Simulation summary

Q: What does DFT-LDA give for BiTl5Te4 (#12) (remark: doubtful: it includes the strain energy of another functional's geometry)?
A: The enthalpy of formation is -0.17 eV per atom.

Task: estimate the hybrid DFT (HSE06) result for Hg3SeTe2(010) (#44) (20.3 Å film).
Answer: valence band maximum below the vacuum level 5.30 eV

Q: What does DFT (r2SCAN) give for Zr5Te4 (#87)?
A: The a-axis length is 10.86 Å and the c is 3.882 Å.
In the lab, it shows a = 10.766, c = 3.842 Å (293 K, diffraction).

Q: What does r2SCAN+D3(BJ) give for a nanosheet of scandium sesquiselenide (#166) (3 layers)?
A: The cleaving energy is 0.35 J/m².

Q: What does hybrid DFT (HSE06) give for a W dopant on a Ca site (W_Ca) in Al9Y2Ca (#166) (1 in 4)?
A: The average DOS within approximately ±0.4 eV of the Fermi level is 0.390 states/eV per atom.

Task: estimate the WC result for the (010) surface of Sc2S3 (C2/c) (16.3 Å film) (remark: doubtful: it includes the strain energy of another functional's geometry).
Answer: E_surf 0.52 J/m²

Task: estimate the DFT (r2SCAN) result for a Sr dopant on a Ba site (Sr_Ba) in In2Ag2MgBa (#12) (1 in 4).
Answer: a-axis length 8.249 Å, lattice parameter b 4.771 Å, c 7.996 Å, average of the 14 shortest interatomic distances from the doping site 3.764 Å and relative change in volume per atom -1.567 %

Task: estimate the HSE12s result for a neutral Cu vacancy (4-fold site) in covellite CuS (P63/mmc) (36-atom cell).
Answer: average DOS within approximately ±0.4 eV of the Fermi level 0.283 states/eV per atom

Task: estimate the EAM (force field) result for PtMo2Ti3 (#123) (remark: without LO-TO splitting).
Answer: highest phonon wavenumber at q = 0 (without LO–TO splitting) 248 cm⁻¹

Task: estimate the hybrid DFT (HSE06) result for the (100) surface of IrBiSb (P21/c) (18.3 Å film) (remark: doubtful).
Answer: workfunction 4.60 eV

Task: estimate the DFT (PBEsol) result for a Cd dopant on an Al site (Cd_Al) in AlAg3 (#12) (1 in 8).
Answer: average DOS within approximately ±0.4 eV of the Fermi level 0.280 states/eV per atom

Q: What does hybrid DFT (HSE06) give for a Br dopant on an I site (Br_I) in AgBa2O6I (#148) (1 in 4)?
A: The calculated HOMO-LUMO energy gap ΔE_HL is 1.400 eV.

Q: What does PBEsol+D3(BJ) give for La4B2O3N2 (Cm)?
A: The average DOS within approximately ±0.4 eV of the Fermi level is 0.320 states/eV per atom.

Q: What does DFT (PBEsol) give for indium monobismuthide (#129)?
A: The average DOS within approximately ±0.4 eV of the Fermi level is 0.367 states/eV per atom.

Q: What does DFT (r2SCAN) give for VNb5(100) (#12) (9.7 Å film)?
A: The E_surf is 2.28 J/m².

Task: estimate the DFT (PBEsol) result for a neutral W vacancy (V_W) in Al2Mo3W3 (#155) (32-atom cell).
Answer: average DOS within approximately ±0.4 eV of the Fermi level 0.519 states/eV per atom

Task: estimate the DFT (r2SCAN) result for Mg substituting for In in Fr2AgInCl6 (Fm-3m) (1 in 4) (remark: doubtful: the moment doesn't fit the electron count, so bands are partly filled on this k-mesh).
Answer: total magnetization of the cell 0.778 μB and highest spin moment of any atom 0.090 μB

Task: estimate the optB88-vdW result for a Ge dopant on a Sn site (Ge_Sn) in SnAu3Sc4 (#166) (1 in 4).
Answer: average DOS within approximately ±0.4 eV of the Fermi level 0.817 states/eV per atom

Q: What does DFT (r2SCAN) give for a neutral Mn-on-Ga antisite defect (Mn_Ga) in GaZnMn4C2 (#187) (32-atom cell)?
A: The average outward breathing displacement of the defect's nearest neighbours is 0.022 Å and the largest displacement of a host atom is 0.050 Å.

Task: estimate the DFT (r2SCAN) result for a Co dopant on a Pd site (Co_Pd) (site 3 of 4) in Pd9ZrCa2 (#123) (1 in 18).
Answer: a-axis length 4.075 Å, c 12.03 Å, average of the 12 shortest interatomic distances from the doping site 2.865 Å and relative change in volume per atom -0.515 %

Task: estimate the HSEsol result for a neutral Ni vacancy (V_Ni) (next to 7 Fe, 4 Ni and 1 Si) in Ni6Fe5Si (#12) (24-atom cell).
Answer: average DOS within approximately ±0.4 eV of the Fermi level 0.337 states/eV per atom, spin polarisation in the vicinity of the Fermi level -35.04 %, total magnetization of the cell 37.09 μB and highest spin moment of any atom 3.276 μB

Q: What does DFT (PBEsol) give for Al3Zn(010) (#12) (7.0 Å film)?
A: The workfunction is 4.11 eV.

Task: estimate the HSE06+D3(BJ) result for a neutral Cl vacancy (next to 2 Li and 1 Tl) in LiTlCl4 (C2/m) (36-atom cell) (remark: doubtful).
Answer: calculated maximum gap around the Fermi energy 1.297 eV, calculated HOMO-LUMO energy gap ΔE_HL 0.642 eV, total magnetization of the cell 1 μB and highest spin moment of any atom 0.291 μB

Task: estimate the PBEsol+D3 result for LuNaPo2(11-20) (#166) (8.8 Å film) (remark: doubtful: it includes the strain energy of another functional's geometry).
Answer: E_surf 0.70 J/m²